First-principles data

At the DFT (PBEsol) level, Ge3Si4C3 (R3m) shows a mean atomic volume of 14.7 Å3/atom.

According to r2SCAN+SOC, SrTiH4 (R-3m) (at a pressure of 6 GPa) has a mean atomic volume of 9.9 Å3/atom.

According to r2SCAN meta-GGA, Sn4Ge2Se3Te3 (P2/m) ((001) biaxial strain, ε = -0.5%) has a mean atomic volume of 27.7 Å3/atom.

At the MACE-MPA-0 (machine-learned potential) level, Cu4ZnCdSi2S4Se4 (P1) shows a mean atomic volume of 20.8 Å3/atom.

According to r2SCAN meta-GGA, LaLuN2 (P4/mmm) has a mean atomic volume of 16.2 Å3/atom.

According to HSE06+D3, SbN2F5 (Immm) (remark: doubtful: two programs disagree under rev-vdW-DF2) has a mean atomic volume of 17.5 Å3/atom.

At the PET-MAD-S 1.6 (machine-learned potential) level, Sc4SiSe2S (Cmmm) shows a mean atomic volume of 19.9 Å3/atom.

At the PET-MAD-S 1.6 (machine-learned potential) level, NiAgCuAl (Pmmm) shows a mean atomic volume of 13.1 Å3/atom.

According to DFT (PBEsol), Pb4SnSe2Te3 (R3m) has a mean atomic volume of 30.9 Å3/atom.

At the MACE-MPA-0 (machine-learned potential) level, In2AlAs3 (Cmcm) shows a mean atomic volume of 21.8 Å3/atom.

According to HSE06+D3, C6H4BrNO (P21) (at a pressure of 8 GPa) has a mean atomic volume of 9.0 Å3/atom. In the lab, C6H4BrNO (P21) at ambient pressure shows a volume of 11.84 Å³/atom (100 K, diffraction).

At the DFT (PBEsol) level, Cd5Hg2STe6 (Cm) shows a mean atomic volume of 32.9 Å3/atom.

According to GAM, Nb2Fe3Co (P63/mmc) (remark: doubtful) has a mean atomic volume of 13.9 Å3/atom.

At the DFT (PBEsol) level, Ag8Cd (I4/mmm) shows a mean atomic volume of 16.9 Å3/atom.

At the DFT (PBEsol) level, Ba2RuFeO6 (Fm-3m) shows a mean atomic volume of 12.6 Å3/atom.

According to SevenNet-l3i5+D3(BJ) (machine-learned potential), SrCaMg4Al4N8 (P1) has a mean atomic volume of 12.1 Å3/atom.

At the rVV10 level, C8H6F3NO (P-1) (remark: doubtful: two programs disagree under rVV10) shows a mean atomic volume of 9.7 Å3/atom. Experiment gives it a volume of 10.30 Å³/atom (150 K, diffraction).

According to HSE06 hybrid DFT, CuGaSiTe4 (I-4) has a mean atomic volume of 29.7 Å3/atom.

At the EAM (force field) level, Co4Pd3Ni3 (P3m1) shows a mean atomic volume of 12.4 Å3/atom.

At the r2SCAN+rVV10 level, FeWS2Se2 (C2/m) shows a mean atomic volume of 19.4 Å3/atom.

At the r2SCAN+D3(BJ) level, C6H8O4 (P1) (at a pressure of 4 GPa) shows a mean atomic volume of 7.3 Å3/atom.

At the MACE-MPA-0 (machine-learned potential) level, KNp2Te6 (Immm) ((001) biaxial strain, ε = +3%) shows a mean atomic volume of 35.6 Å3/atom.

According to HSE06+D3, CBrN (I4mm) has a mean atomic volume of 27.8 Å3/atom.

According to MACE-MPA-0 (machine-learned potential), SrZnOTe (P63mc) has a mean atomic volume of 24.0 Å3/atom.